DFT results

formula	space group	system	theory	calculated smallest direct gap [eV]	measured
Ca4Al6O13	I-43m	-	r2SCAN meta-GGA	4.532	-
Al4PSb3	P-4m2	on the lattice of Ga4PSb3	HSE12s	1.379	-
MgZnTe₂	P4̄m2, tetragonal	-2.25% biaxial strain in the (001) plane, other dimensions held	DD-RSH-CAM	3.205	-
HgBe4S5	I-4m2	-3% uniaxial strain along [110], other dimensions held	HSE06 hybrid DFT	3.079	-
GaBNP	Pmc21	-1.2% uniaxial strain along [100]	HSEsol	1.434	-
Sc4YN5	I4/m	-	HSE06 hybrid DFT	1.695	-
AlSiP	P3m1, trigonal	-4.5% uniaxial strain along [0001], other dimensions held	WC	1.420	-
Ba2Sb2O5	P21/c	-	GW (G0W0@r2SCAN)	3.101	-
NaTlInNbTe₄	I222, orthorhombic	-	HSE06 hybrid DFT	1.549	-
CsRbMg₂Bi₂	P4mm, tetragonal	-	r2SCAN meta-GGA	0.935	-
KAuS₃	C2/c, monoclinic	-	DFT-LDA	1.860	-
MgV₂S₆	C2/m, monoclinic	-3% biaxial strain in the (001) plane	GGA-PBEsol	0.798	-
clinosafflorite (cobalt diarsenide)	-	-1% uniaxial strain along [010]	LC-ωPBE	3.906	unstrained CoAs2 (P21/c): band gap = 0.35 eV (thermal gap, approximate)
Mg₃Zn₂S₃Se₂	R3m, rhombohedral	at 2 GPa	HSE06 hybrid DFT	3.269	-
Mg3ZnTi2O8	R-3m	-	r2SCAN+D3(BJ)	4.277	-
wurtzite gallium mononitride	P6₃mc, hexagonal	-1.2% uniaxial strain along [1-100]	r2SCAN meta-GGA	2.274	unstrained GaN (wurtzite, P63mc): band gap = 3.4 eV (at Γ)
stannite Cu₂CdSiTe₄	-	+2% biaxial strain in the (110) plane	r2SCAN+D3(BJ)-ATM	0.588	-
In₄AlGaP₄Sb₂	P1, triclinic	-	DD-r2SCANH	0.975	-
MgAs₂	I4₁22, tetragonal	at 3 GPa	HSE06 hybrid DFT	1.562	-
ScGaSe2O6F2	Pm	-	vdW-DF-cx	3.670	-
magnesium germanium nitride	R3̄m, rhombohedral	-	HSE06@PBE	4.111	MgGeN2 (Pna21): band gap = 4.28 eV (film, optical transmittance)
Cs₃WO₃F₃	R3, rhombohedral	-	GGA-PBEsol	4.598	-
Au₃VS₃Se	R3m, rhombohedral	-	HSE06 hybrid DFT	1.622	-
Sc₃InN₄	Cmmm, orthorhombic	+3% biaxial strain in the (001) plane	TASK	1.449	-
LaCuSnS₃	P2₁/m, monoclinic	+2% biaxial strain in the (001) plane, other dimensions held	GGA-PBEsol	1.533	-
SnSi₅	I4̄m2, tetragonal	-	r2SCANh	0.979	-
NaN3	C2/m	-	HSE06 hybrid DFT	5.832	-
barium yttrium tantalate	I4/m, tetragonal	-	r2SCAN+rVV10	4.114	Ba2YTaO6 (Fm-3m): band gap = 4.6 eV (powder, diffuse reflectance)
Sc2InYN4	Cmmm	-	WC	0.726	-
ZrSi3C4	P-4m2	-	HSE06 hybrid DFT	1.741	-
Cs2Cd2SnTe4	C2/m	-	DD-RSH-CAM	2.152	-
Sr3Ga3Ge2SbO14	P321	-	evGW@r2SCAN	6.326	-